LDA gives InVAs2I2 in #8 a total magnetic moment per atom of 0.1 μB/atom.
GGA-PBE predicts that MnCoPd2 in #47 (+1% [001] uniaxial strain) has a total magnetic moment per atom of 1.6 μB/atom.
r²SCAN predicts that Rb2InMnF6 in P-3m1 has a total magnetic moment per atom of 0.0 μB/atom.
When Ni (Fm-3m) is measured, the saturation moment per atom is 0.6 μB (bulk). rSCAN predicts that Ni in Fm-3m (spins ferromagnetic) has a total magnetic moment per atom of 0.7 μB/atom.
r2SCAN+rVV10 gives VSnTe4 in #156 a total magnetic moment per atom of 0.3 μB/atom.
r²SCAN predicts that Sr2MnO4 in I4/mmm (+1% uniaxial strain along [110]) has a total magnetic moment per atom of 0.0 μB/atom.
PBE+U gives ramsdellite MnO2 in Pnma (-1.5% biaxial strain in the (001) plane) a total magnetic moment per atom of 0.0 μB/atom.
r²SCAN gives FeVO4 in #22 a total magnetic moment per atom of 0.0 μB/atom.
GGA-PBE gives NiO in #166 ([1-100], [0001] shear strain component = +5.4%) a total magnetic moment per atom of 0.0 μB/atom.
r2SCANh predicts that CsNiCl3 in #194 (+1.2% [0001] uniaxial strain) has a total magnetic moment per atom of 0.4 μB/atom.
In the lab, BiFeO3 (perovskite) shows a saturation moment per atom of 0.01 μB (in a saturating field, 5 K, weak ferromagnetism of canted antiferromagnet, epitaxial film, SQUID magnetometry). SCAN predicts that rhombohedral BiFeO3 (remark: not the ground state) has a total magnetic moment per atom of 1.0 μB/atom.
r²SCAN predicts that Ru2Ge in #194 (under an applied pressure of 4.5 GPa) has a total magnetic moment per atom of 0.4 μB/atom.
Measurements on Fe (Im-3m) find a saturation moment per atom of 2.2 μB (bcc, 0 K). r²SCAN gives bcc Fe in Im-3m a total magnetic moment per atom of 2.6 μB/atom.
GGA-PBEsol predicts that Fe2PtNi in #47 ((001) biaxial strain, ε_∥ = +3%, ε_⊥ = 0) has a total magnetic moment per atom of 1.6 μB/atom.
WC predicts that CoAgAl2 in #123 has a total magnetic moment per atom of 0.1 μB/atom.
vdW-DF-C09 predicts that VNiSi in #189 (with the lattice vectors of VRuSi) has a total magnetic moment per atom of 0.3 μB/atom.
r²SCAN gives hexagonal MnFeP a total magnetic moment per atom of 1.5 μB/atom.
PBE+U gives GdMn4In8 in #139 a total magnetic moment per atom of 0.4 μB/atom.
rev-vdW-DF2 predicts that Fe2PCl in P4mm has a total magnetic moment per atom of 1.1 μB/atom.
GGA-PBE gives SrCo4C in #62 a total magnetic moment per atom of 0.6 μB/atom.
LDA gives Co3Ir in Pmm2 a total magnetic moment per atom of 1.2 μB/atom.
PBE+U predicts that SrCrGe2O7 in Cmcm has a total magnetic moment per atom of 0.2 μB/atom.
r²SCAN gives CoNi2Cu in P-6m2 (on the lattice of RuNi2Cu) a total magnetic moment per atom of 0.8 μB/atom.
r²SCAN predicts that KVOS in #25 (with the lattice vectors of KVOSe) has a total magnetic moment per atom of 0.5 μB/atom.
HSE06 predicts that InTiF4 in P-43m has a total magnetic moment per atom of 0.2 μB/atom.
GGA-PBE gives Ru2FeNi in #12 (biaxial ε_∥ = -2.4%, (001) plane) a total magnetic moment per atom of 0.5 μB/atom.
GGA-PBEsol gives 2H-BaMnO3 in #194 (ferromagnetic) a total magnetic moment per atom of 0.6 μB/atom.
Experiment gives CoFe (Pm-3m) a net moment of 2.42 μB/atom (at room temperature, by vibrating sample magnetometry, on an annealed powder). r²SCAN predicts that alpha′-CoFe (under an applied pressure of 5 GPa) has a total magnetic moment per atom of 2.4 μB/atom.
PBE+U predicts that CoPbGe2O7 in Cmcm has a total magnetic moment per atom of 0.0 μB/atom.
PBE+U gives Rb2Mn3HfF12 in R-3m a total magnetic moment per atom of 0.3 μB/atom.
r²SCAN predicts that Ni6GeO8 in #186 has a total magnetic moment per atom of 0.0 μB/atom.
GGA-PBEsol gives Co8BN in P-42m a total magnetic moment per atom of 0.8 μB/atom.